Task: estimate the PBEsol result for RuCo2Ga (Fm-3m).
Answer: V/N 12.1 Å^3/atom

Task: estimate the r²SCAN+D3(BJ)-ATM result for trigonal ZnGa2GeO6 (P-3m1).
Answer: V/N 11.0 Å^3/atom

Q: What does PBEsol+U give for tetragonal YAgGa2Al (I-4m2)?
A: The V/N is 18.5 Å^3/atom.

Experimentally, Hf3N4 (I-43d) has a volume of 10.75 Å³/atom (diffraction).
Q: What does WC give for rhombohedral Hf3N4 (R-3m)?
A: The V/N is 11.8 Å^3/atom.

Q: What does HSE06 give for monoclinic Mn2Fe (C2/c)?
A: The V/N is 10.0 Å^3/atom.

Task: estimate the PET-OMat-S (machine-learned potential) result for trigonal Ca2SnTe3 (P-3m1).
Answer: V/N 33.1 Å^3/atom

Q: What does PET-OMAD-S (machine-learned potential) give for tetragonal SrCuO2 (biaxial ε_∥ = -1.6%, (001) plane)?
A: The V/N is 12.6 Å^3/atom.

When unstrained MnB2 (P6/mmm) is measured, the volume is 7.93 Å³/atom (diffraction).
Q: What does MACE-MPA-0 (machine-learned potential) give for AlB2-type MnB2 (uniaxial strain ε = +1.5% along [1-100])?
A: The V/N is 7.2 Å^3/atom.

Q: What does r2SCAN give for orthorhombic In2GaBAs4 (Pmm2)?
A: The V/N is 22.9 Å^3/atom.

Q: What does PBEsol give for BiAuF6 (Fm-3m)?
A: The V/N is 20.2 Å^3/atom.

Task: estimate the HSE06+D3(BJ) result for trigonal ZrNb2ReS8 (P3m1) (biaxial ε_∥ = +0.8%, (0001) plane).
Answer: V/N 18.8 Å^3/atom

Task: estimate the PBEsol result for TaMo5 (Cmmm).
Answer: V/N 15.7 Å^3/atom